Compound & Space group & System & Functional & Remark & Result & lab value \\
\hline
CsCOF$_3$ & P2$_1$/c, no. 14 & - & r2SCAN+rVV10 & - & bulk modulus 15 GPa & - \\
Cs$_3$Mo$_2$Cl$_9$ & P6$_3$/mmc, no. 194 & - & r2SCAN+U+rVV10 & - & volume 29.2 Å³/atom & volume = 29.37 Å³/atom (diffraction) \\
Ni$_6$GaTe$_2$ & I$\bar{4}$m2, no. 119 & - & DFT (r2SCAN) & - & magnetic moment 0.00 μB/atom & - \\
Zr$_3$Si(110) surface & P4$_2$/n, no. 86 & - & DFT (r2SCAN) & - & surface energy 1.83 J/m2 & - \\
GaGe2Sb & I-42d & (114) surface & r2SCAN+rVV10 & - & surface energy 0.86 J/m2 & - \\
ordered Mg$_{0.75}$Cd$_{0.25}$S & P$\bar{4}$3m, no. 215 & - & hybrid DFT (HSE06) & - & calculated least direct gap 3.79 eV; calculated band gap with spin-orbit coupling 3.76 eV & - \\
Ti$_3$Nb$_{13}$ & Amm2, no. 38 & - & DFT (r2SCAN) & - & formation energy 0.02 eV/atom & - \\
Hf$_2$GeN & P6$_3$/mmc, no. 194 & H in an interstitial position & DFT (r2SCAN) & - & binding energy of one added H atom -0.46 eV; volume that one added H atom takes up 1.6 Å³; change of the cell's net moment with one H atom added 0.00 μB & - \\
YHfZr$_2$N$_4$ & R3m, no. 160 & - & DFT (r2SCAN) & - & volume 12.5 Å³/atom & - \\
Bi$_8$Se$_7$ & P$\bar{3}$m1, no. 164 & neutral Se vacancy defect, Se-rich chemical potentials & r2SCAN+rVV10 & - & formation energy 1.99 eV & - \\
Tl2SnAs2S6 & P-3 & (0001) surface & r2SCAN+rVV10 & - & ionization potential 5.25 eV & - \\
ordered Sn$_{0.5}$Ge$_{0.5}$O$_2$ & P2/c, no. 13 & - & hybrid DFT (HSE06) & - & magnetic moment 0.00 μB/atom & - \\
HfSn$_2$O$_6$ & Pbcn, no. 60 & - & hybrid DFT (HSE06) & - & calculated least direct gap 4.26 eV; calculated band gap with spin-orbit coupling 4.27 eV & - \\
Pt$_{17}$MoO$_{36}$ & P$\bar{3}$m1, no. 164 & - & optB86b-vdW & - & volume 11.8 Å³/atom & - \\
La3Te4 & I-43d & - & r2SCAN+rVV10 & - & density 6.84 g/cm³; energy above competing phases 1 meV/atom; cohesive energy 5.11 eV/atom; states at Fermi level 0.89 per eV per atom & - \\
Hg$_2$TeCl$_3$(10$\bar{2}$) surface & P2$_1$/c, no. 14 & - & band alignment (HSE06, as a correction to r2SCAN+rVV10) & - & limiting barrier from rutile TiO2 by HSE06 -0.84 eV; barrier for holes from rutile TiO2 by HSE06 -0.84 eV; barrier for electrons from rutile TiO2 by HSE06 at the most stable face 0.47 eV & - \\
Zr$_3$Ti$_2$Ga$_3$(21$\bar{3}$1) surface & P6$_3$/mcm, no. 193 & - & DFT (r2SCAN) & - & work function 4.01 eV & - \\
MgFeSn$_4$ & I4/mcm, no. 140 & - & DFT (r2SCAN) & - & formation energy 0.07 eV/atom & - \\
orthorhombic BaPbO$_3$ & - & - & r2SCAN+rVV10 & - & density 8.36 g/cm³; energy above competing phases -43 meV/atom; cohesive energy 4.77 eV/atom & BaPbO3 (perovskite, Pm-3m): density = 8.3 g/cm³ \\
Bi$_8$NiIn$_3$Nb$_4$O$_{28}$(10$\bar{1}$) surface & P1, no. 1 & - & DFT (r2SCAN) & may be polar & surface energy 0.83 J/m2 & - \\
Hf$_2$TiN$_3$ & P$\bar{3}$m1, no. 164 & - & DFT (r2SCAN) & - & formation energy -1.91 eV/atom & - \\
SrMg$_{17}$Zn$_{18}$Se$_{18}$S$_{18}$ & P3m1, no. 156 & - & r2SCANh & - & calculated band gap 3.14 eV & - \\
Bi3W2SbO12 & P1 & - & r2SCAN+U & - & density 8.70 g/cm³; energy above competing phases 9 meV/atom & - \\
Ca3LaP3 & R3c & - & hybrid DFT (HSE06) & - & calculated least direct gap 1.85 eV; calculated band gap with spin-orbit coupling 1.26 eV & - \\